With r2SCAN, we obtain for monoclinic Ag5Zn2Fe3O10 in C2/m, No. 12 a largest atomic moment of 3.86 μB, a magnetisation of 0.05 T and a lead of parallel spins over the best other order of -7 meV per magnetic atom.
Calculations on tetragonal beryllium antimonide in P42/nmc, No. 137 with r2SCAN+rVV10 yield a density of 4.77 g/cm³, an energy above competing phases of 240 meV/atom and a cohesive energy of 3.21 eV/atom.
Calculations on tetragonal CaBiO2Cl in I4mm, No. 107 with r2SCAN+rVV10 yield a density of 5.78 g/cm³, an energy above competing phases of 20 meV/atom and a cohesive energy of 4.60 eV/atom.
With r2SCAN+U, we obtain for orthorhombic Fe3O2F4 in Amm2, No. 38 a net moment of 0.11 μB/atom.
With r2SCAN, we obtain for rhombohedral KLi6TaO6 in R-3m, No. 166 a density of 4.27 g/cm³, an energy above competing phases of -41 meV/atom and a cohesive energy of 4.91 eV/atom.
Calculations on KSbF6 in R-3 with r2SCAN yield an electronic permittivity by r2SCAN of 2.01.
With r2SCAN, we obtain for tetragonal Ta5Ir4Pd in P4/mmm, No. 123 a net moment of 0.00 μB/atom.
With r2SCAN+rVV10, we obtain for rhombohedral EuZnPBr in R-3m, No. 166 a volume of 24.7 Å³/atom.
With r2SCAN+D4, we obtain for monoclinic mercury(II) bromide iodide in Pc, No. 7 an energy of formation of -0.45 eV/atom.
With HSE06, we obtain for monoclinic YNbN2I2 in P2/c, No. 13 a computed band gap of 2.21 eV.
Calculations on rhombohedral zirconium monoiodide in R-3m, No. 166 with r2SCAN+D3 yield an energy of formation of -0.73 eV/atom.
Calculations on hexagonal TmScF6 in P-6, No. 174 with r2SCAN yield a density of 5.81 g/cm³ and an energy above competing phases of 52 meV/atom.
Calculations on rhombohedral Sb2Te3 in R-3m with r2SCAN+D4 yield a volume of 33.1 Å³/atom. Experiment gives it a volume of 31.24 Å³/atom (diffraction).
With HSE06, we obtain for orthorhombic germanium telluride in Pnma, No. 62 a computed least direct gap of 0.81 eV.
Calculations on triclinic Tm4SeS5 in P1, No. 1 with r2SCAN (remark: 4f moments left out) yield a net moment of 0.00 μB/atom.
With HSE06, we obtain for ScAlCO in P-3m1 a computed least direct gap of 2.13 eV.